Computed values

According to DFT-PBEsol, a (10-10)-oriented Pb2Sn4S3Se3 surface (space group No. 164) (3.6 Å film) has a surface energy of 0.45 J/m². According to DFT-HSE06, a (010)-oriented Ga3Al2P4Sb surface (space group No. 44) (7.9 Å film) has a computed band gap of 1.20 eV. According to DFT-HSE06, the (100) surface of Rb2NiH4 (space group I4/mmm) (11.7 Å film) has a surface energy of 0.23 J/m². According to r2SCAN+D3(BJ), Te_Se (site 1 of 2) in Pd3Se4 (space group No. 166) (1 in 16) has a substitution energy of -0.03 eV. At the HISS level, a (100)-oriented FeSO4 surface (space group No. 31) (8.9 Å film) (remark: not the ground state) shows a computed band gap of 5.63 eV. At the DFT-PBEsol level, In_B (site 1 of 2) in YAB (YAl3B4O12) (1 in 8) shows a computed widest gap near the Fermi level of 4.346 eV and a computed gap between filled and empty levels of 4.346 eV. In experiments on undoped YAl3B4O12 (R32), the optical gap is 7.5 eV (ultraviolet transmission cutoff). At the DFT-HSE06 level, a (100)-oriented Ca4Pd2N surface (space group No. 139) (9.3 Å film) shows a computed band gap of 0.00 eV. According to EAM (force field), a (001)-oriented Pt5NiCu6 surface (space group No. 71) (5.7 Å film) has a surface energy of 2.52 J/m². According to PET-MAD-S 1.6 (machine-learned potential), Cs4H3Br (space group No. 47) has a shear modulus (Hill average) of 5.68 GPa, a Young's modulus (Hill average) of 14.37 GPa, a Poisson's ratio (Hill average) of 0.265, a longitudinal speed of sound in a polycrystal of 2.303 km/s, a transverse speed of sound in a polycrystal of 1.302 km/s and an elastic Debye temperature of 128.1 K. At the mBJ level, F_O (next to 3 Na, 2 Ni and 1 Pb) in Na2NiPbO4 (space group No. 10) (12.5% F) (remark: doubtful: the moment doesn't fit the electron count, so bands are partly filled on this k-mesh) shows a net spin moment of the cell of 3.952 μB and a largest spin moment on one atom of 1.804 μB. At the DFT-HSE06 level, InGa6Sb7 (space group No. 1) shows a computed widest gap near the Fermi level of 0.715 eV and a computed gap between filled and empty levels of 0.715 eV. At the SCAN+rVV10 level, a (001)-oriented RuNbO4 surface (space group No. 113) (11.5 Å film) shows a work function of 4.77 eV.